C15 Al₂Ca [Fd3̄m, cubic] by PET-MAD-S 1.6 (machine-learned potential) → volume 21.3 Å³/atom [experimental value: volume 21.49 Å³/atom (diffraction)]
Ca₃H₂I₄ [I4/mmm, tetragonal], at 6 GPa by PBE → volume 30.9 Å³/atom